TlCu3O2 in P-3m1
functional: PBEsol
remark: doubtful: it relaxed to a cell whose proportions differ from the given one's by over 8%
c13: 23.80 GPa
c33: 25.26 GPa
c44: 7.62 GPa
Poisson's ratio from the Hill-averaged bulk and shear moduli: 0.376
speed of sound (longitudinal, polycrystalline): 2.285 km s⁻¹
shear sound speed (polycrystalline): 1.018 km s⁻¹

Rh3PtAl4 intermetallic in P4/mmm
functional: r2SCAN
average volume per atom: 13.5 Å³ per atom

1T-niobium ditelluride, -1.5% uniaxial strain along [1-100]
functional: BEEF-vdW
remark: without LO-TO splitting
maximum zone-center phonon frequency (no LO-TO splitting): 256 cm^-1
observed: unstrained NbTe2 (monoclinic distorted 1T, C2/m): highest zone-centre phonon 254.1 cm⁻¹ (Raman spectroscopy)

NbRhCu4 in F-43m, at 3 GPa
functional: r2SCAN
softest optical mode frequency at q = 0 (negative if unstable): 101.7 cm^-1

ZrCu4Sn intermetallic in F-43m
functional: r2SCAN
average volume per atom: 14.8 Å³ per atom

Cd2Hg2SSeTe2 in Cmm2
functional: Stillinger-Weber (force field)
shear sound speed (polycrystalline): 1.730 km s⁻¹
θD from elastic constants: 185.6 K

PbVO2H in P4/mmm
functional: HSE06
remark: not the ground state
incompressibility: 144 GPa

Mg5TiAl2 in C222
functional: optB86b-vdW
formation enthalpy: 0.03 eV per atom